Calculated properties

We ran r2SCAN+rVV10 (on a learned potential's structures, which DFT didn't relax again where its forces were small, with any size correction from that potential's own relaxations) on InCl (P4/nmm, #129) (ion: Cl, by: vacancy, directions: 3) and found that its 3D Cl vacancy migration barrier is 0.23 eV.
When WNbO5 (Pnma, #62) is calculated with r2SCAN+U, the average volume per atom is 13.8 Å³/atom.
When Hf3Na2N4 (R-3m, #166) is calculated with r2SCAN meta-GGA, the bulk elastic modulus is 94 GPa.
Experiment gives LiH3O2 (C2/m) a volume of 7.59 Å³/atom (diffraction). We ran r2SCAN+D4 on LiOH·H2O (Ima2) and found that its average volume per atom is 7.4 Å³/atom.
We ran r2SCAN+rVV10 on a (102)-oriented ordered Cd0.5Zn0.5S surface (I-42d, #122) and found that its valence band maximum below the vacuum level is 6.28 eV.
When ordered Sr2Ca3O13P3 (P-3, #147) (gap: HSE06) is calculated with the Bethe-Salpeter equation (on r2SCAN's bands), the BSE binding energy of the lowest singlet exciton is 2.684 eV, the energy difference ΔE between the first non-dark singlet state and the lowest singlet state is 0.000 meV and the exciton singlet–triplet splitting is 860.7 meV.
We ran r2SCAN meta-GGA on LiCs2PO4 (Pnma, #62) and found that its average volume per atom is 18.0 Å³/atom.
When In2SeS2 (P-3m1, #164) is calculated with r2SCAN meta-GGA, the average volume per atom is 26.4 Å³/atom.